Compound  Space group  System  Functional  Remark  Longitudinal wave velocity of the polycrystalline aggregate [km/s]  v_t (polycrystal) [km/s]  Θ_D (elastic) [K]  observed
strontium titanium oxide SrTiO₃  Pm-3m  constrained to the SrNbO₃ lattice  MACE-MPA-0 (machine-learned potential)  -  6.894  4.158  573.8  SrTiO3 (Pm-3m): Debye temperature = 433 K (oxygen-deficient, n-type); SrTiO3 (perovskite, Pm-3m): longitudinal speed of sound = 8.03 km/s (isotropic aggregate); unstrained SrTiO3 (perovskite, cubic, Pm-3m): transverse speed of sound = 4.778 km/s (298 K, Hill average of single-crystal constants, ultrasonic pulse)
intermetallic V₂WTi  Fm-3m  constrained to the V₂WMo lattice  PET-OMat-S (machine-learned potential)  -  4.936  1.887  260.9  -
intermetallic RhAl₃  Pm-3m  -  MACE-MPA-0 (machine-learned potential)  -  6.319  3.035  417.9  -
intermetallic ZrV₂  Fd-3m  constrained to the ZrFe₂ lattice  SevenNet-0 (machine-learned potential)  -  5.812  1.579  219.4  unstrained ZrV2 (Laves phase, Fd-3m): Debye temperature = 219 K (calorimetric)
antifluorite Ir₂P  -  -  MACE-MPA-0 (machine-learned potential)  -  5.230  2.706  372.1  -
MgZnSc4O8  F-43m  -  SevenNet-0 (machine-learned potential)  -  7.635  4.044  583.5  -
intermetallic PdMn₂  P-3m1  -  PBE  not the ground state  4.504  2.558  345.3  -
YGa3N4  Pm-3m  -  PBE  -  6.822  3.943  577.7  -
intermetallic Pd₃Ru  Pm-3m  -  PBE  -  5.173  2.686  363.9  -
LuAg  Pm-3m  -  MACE-MPA-0 (machine-learned potential)  -  3.493  1.915  224.4  -
antifluorite Mg₂Sn  -  -  PET-OMat-S (machine-learned potential)  -  4.203  2.289  255.8  Debye temperature = 340 K (from elastic constants, from measured elastic constants)
rock-salt PbSe  Fm-3m  -  LDA  -  3.370  1.897  209.3  longitudinal speed of sound = 3220 m/s (NaCl type), transverse speed of sound = 1750 m/s (300 K, ultrasonic pulse-echo), Debye temperature = 156 K (0 K)
In₄SbP₃  P-43m  constrained to the In₄SbAs₃ lattice  LDA  -  4.079  2.400  258.1  -
intermetallic YAl₃  Pm-3m  constrained to the YPt₃ lattice  SevenNet-0 (machine-learned potential)  -  6.877  3.611  462.2  -
Heusler TiRu2Al  Fm-3m  -  MACE-MPA-0 (machine-learned potential)  -  6.474  3.599  492.2  -
B1 NbC  -  -  PET-OMAD-S (machine-learned potential)  -  7.484  4.107  612.4  Debye temperature = 637 K (NaCl type, 298 K, diffraction, X-ray Debye-Waller factors)
KRbCd2F6  Fm-3m  -  PET-OMat-S (machine-learned potential)  -  4.443  2.266  288.1  -
cobalt lead carbide Co₃PbC  Pm-3m  -  r2SCAN  doubtful  5.007  2.670  390.2  -
Ir  -  -  MACE-MPA-0 (machine-learned potential)  -  5.808  3.199  436.9  longitudinal speed of sound = 5285 m/s (polycrystal, 293 K), transverse speed of sound = 3.14 km/s (cubic, 0 K), Debye temperature = 420 K (low-temperature value)
Al₄P₃As  Amm2  -  PBE  -  7.219  4.117  489.9  -
L21 Co₂MnSb  -  -  MACE-MPA-0 (machine-learned potential)  -  5.132  2.479  348.7  -
cubic SrRuO3  Pm-3m  -  CHGNet 0.3.0 (machine-learned potential)  -  5.876  2.670  384.7  SrRuO3 (Pnma): longitudinal speed of sound = 6.312 km/s (polycrystal, 295 K, experimental column of Table IV), transverse speed of sound = 3.08 km/s (at 97% of the theoretical density, at room temperature, by ultrasonic pulse-echo, on a sintered polycrystal); SrRuO3 (orthorhombic distorted perovskite, Pnma): Debye temperature = 368 K (ceramic, calorimetric, thermal relaxation calorimetry)
Cu  Fm-3m  -  PBEsol  doubtful  5.303  2.565  382.9  longitudinal speed of sound = 4660 m/s (ultrasonic), transverse speed of sound = 2.26 km/s (293 K, isotropic solid), Debye temperature = 342 K (fcc, 0 K, calorimetric)
ε-FeSi  P213  -  PBEsol  -  8.211  4.786  717.5  Debye temperature = 690 K (from elastic constants, ultrasonic elastic constants)
cubic Laves phase Au₂Bi  -  -  PET-MAD-S 1.6 (machine-learned potential)  -  2.999  1.087  131.9  Debye temperature = 153 K (cubic Laves phase, single crystal, calorimetric, low-temperature heat capacity)
Rh  -  -  SevenNet-l3i5 (machine-learned potential)  -  5.808  2.917  401.8  longitudinal speed of sound = 6.194 km/s (298 K), transverse speed of sound = 3470 m/s, Debye temperature = 500 K (fcc, calorimetric, low-temperature limit)
Ga4P3As  Cm  -  r²SCAN+D3(BJ)  -  5.978  3.522  424.2  -
L12 MnPt₃  Pm-3m  -  PET-OMat-S (machine-learned potential)  -  4.044  2.052  277.1  -
Mn  Fm-3m  -  SevenNet-l3i5 (machine-learned potential)  -  7.072  3.631  547.9  Mn (I-43m): longitudinal speed of sound = 5.56 km/s (298 K); Mn (complex cubic, I-43m): transverse speed of sound = 3332 m/s, or 3.332 km/s (polycrystal); Mn (cubic): Debye temperature = 400 K
platinum telluride PtTe₂  Pa-3  -  PBE  -  3.631  1.734  198.8  -
intermetallic LuHg  Pm-3m  constrained to the LuAu lattice  MACE-MPA-0 (machine-learned potential)  -  3.253  1.551  185.2  -
half-Heusler LiZnP  -  -  CHGNet 0.3.0 (machine-learned potential)  -  4.415  1.877  252.3  -